[DFT-LDA] cubic Mg₂Ge, at 1 GPa (remark: doubtful: the gap is so narrow that the bands may be inverted): electron band mass = 0.22 m_e [expt.: Mg2Ge (Fm-3m) at ambient pressure: electron mass = 0.18 m_e (quoted in a review)]